Calculated properties

[HSEsol] Ca4MgTe5 in R-3m, rhombohedral, (11-20) face, 6.6 Å film: ionization energy = 4.5 eV
[HSE06] PaCl4 (protactinium(IV) chloride) in I41/amd, tetragonal, (001) face, 5.6 Å film: ionization energy = 5.9 eV
[HSE06] InO8V2Y in I-4m2, tetragonal, (100) face, 10.5 Å film: ionization energy = 8.4 eV
[HSE06] F3Li2Rb in I4/mmm, tetragonal, (100) face, 9.6 Å film: ionization energy = 8.3 eV
[HISS] Ag2As2CaLi2 in R-3m, rhombohedral, (10-11) face, 3.7 Å film: ionization energy = 3.5 eV
[PBEsol] AlF5V in Immm, orthorhombic, (001) face, 7.6 Å film: ionization energy = 6.1 eV
[r2SCAN] IO6PbSc in P312, trigonal, (11-20) face, 5.4 Å film: ionization energy = 7.2 eV
[r2SCAN] Ca2HgSn in Fm-3m, (110) surface, 16.0 Å film: ionization energy = 3.2 eV
[HSE06] AgCs2NbS4 in Fddd, orthorhombic, (010) face, 10.6 Å film: ionization energy = 5.3 eV
[LDA] InGaAsSb in Cm, (010) surface, 8.6 Å film: ionization energy = 4.9 eV
[r2SCAN] Bi2GeS4 in R-3m, rhombohedral, nanosheet, 2 layers: ionization energy = 6.1 eV
[HSE06+D3] SnS2 (stannic sulfide) in R-3m, rhombohedral, nanosheet, 2 layers: ionization energy = 7.4 eV; vs experimental value: SnS2 (P-3m1): ionisation energy 6.44 eV (single crystal, 300 K, slight surface contamination, possible band bending, XPS)
[rVV10] AsClTe in P3m1, trigonal, nanosheet, 1 layer (remark: doubtful): ionization energy = 5.6 eV
[optB88-vdW] fluorite ceric oxide, (111) face, 6.2 Å film: ionization energy = 6.4 eV; vs experimental value: CeO2 (Fm-3m): ionisation energy 7.55 eV (film, (111) face, photoelectron spectroscopy)
[HSE06] KICl2 in C2/c, (001) surface, 17.3 Å film: ionization energy = 7.0 eV
[BEEF-vdW] GaIn4P4Sb in Imm2, orthorhombic, (100) face, 8.4 Å film: ionization energy = 4.8 eV
[LDA] CdMgTe3Zn in Imm2, orthorhombic, (010) face, 6.7 Å film: ionization energy = 5.5 eV
[mTASK] Sn2S3Te in C2/m, sheet, 2 layers: ionization energy = 6.2 eV
[optPBE-vdW] F6RuTl in R-3m, rhombohedral, (11-20) face, 11.5 Å film: ionization energy = 7.9 eV
[PBEsol] AlSb (aluminium antimonide) in P42/mnm, tetragonal, (100) face, 18.7 Å film: ionization energy = 5.1 eV; vs experimental value: AlSb (F-43m): ionisation energy 5.2 eV
[r²SCAN+D3(BJ)] HfSSe3Sn in Pm, monoclinic, nanosheet, 1 layer: ionization energy = 6.2 eV
[r2SCAN] AgF2 (argentic fluoride) in I4/mcm, tetragonal, (100) face, 8.3 Å film: ionization energy = 7.6 eV
[PBEsol] Mg2C3 (dimagnesium tricarbide) in Pnnm, orthorhombic, (001) face, 9.3 Å film: ionization energy = 3.7 eV
[rSCAN] BeTe2Zn in Pna21, orthorhombic, (010) face, 8.2 Å film: ionization energy = 5.7 eV